DFT (r2SCAN) run on monoclinic Y2NBr3 in C2/m finished: formation enthalpy = -2.2 eV atom⁻¹
hybrid DFT (HSE06) run on monoclinic InAl3AsSb3 in Cm, +1% (001) biaxial strain finished: calculated minimum direct band gap = 0.994 eV, ΔE vs. the undeformed cell = 1.825 meV atom⁻¹, mean in-plane normal stress in the tension-positive convention = 1.001 GPa
DFT-PBEsol run on orthorhombic PtNiGeSi in Pmn21 (remark: without LO-TO splitting) finished: top zone-centre optical mode = 446 cm⁻¹
hybrid DFT (HSE06) run on moganite (SiO2), +3% (100) biaxial strain (remark: doubtful) finished: calculated minimum direct band gap = 7.780 eV, ΔE vs. the undeformed cell = 4.118 meV atom⁻¹, mean in-plane normal stress in the tension-positive convention = 1.888 GPa; vs experiment: unstrained SiO2 (P42/mnm): optical gap = 8.75 eV (single crystal, 290 K, optical absorption threshold)
DFT (r2SCAN) run on tetragonal Sr4NiAu in P4/mmm finished: D_calc = 4.784 g/cc, mean distance to the closest neighbouring atom = 3.225 Å, cell length a = 5.296 Å, c = 7.502 Å, mean distance d_avg of the 8 nearest atoms from the Ni site = 3.214 Å
SevenNet-l3i5+D3(BJ) (machine-learned potential) run on Zn3S2Se in R3m, +3% biaxial strain in the (0001) plane finished: volume = 21 Å^3/atom
hybrid DFT (HSE06) run on triclinic Zn2Hf2SO5 in P1 finished: calculated band gap Eg = 3.7 eV
HSE06+BSE run on rock-salt NaF in Fm-3m, -1.5% biaxial strain in the (111) plane finished: exciton binding energy (lowest direct state) = 1.805 eV, lowest bright exciton energy = 6.922 eV, refractive index at λ = 589 nm from the Bethe–Salpeter equation = 1.417; vs experiment: unstrained NaF (Fm-3m): exciton binding energy = 0.8 eV (tightly bound (Frenkel) exciton), refractive index = 1.326 (at 589 nm)
hybrid DFT (HSE06) run on trigonal YAgSe2 in P-3m1 finished: incompressibility = 57 GPa
DFT (r2SCAN) run on tetragonal BaMg2CdGa in I4mm finished: ρab (phonon-limited, 300 K) = 34.39 μΩ cm, c-axis electron-phonon resistivity at 300 K = 19.78 μΩ cm, electron-phonon coupling strength λ = 0.407, electron mean free path λ (300 K) = 7.358 nm
RS-DDH run on orthorhombic Mg2CdZnSe4 in Amm2 finished: calculated minimum direct band gap = 2.858 eV
DFT-PBEsol run on rhombohedral AuPbAs in R3m finished: incompressibility = 38 GPa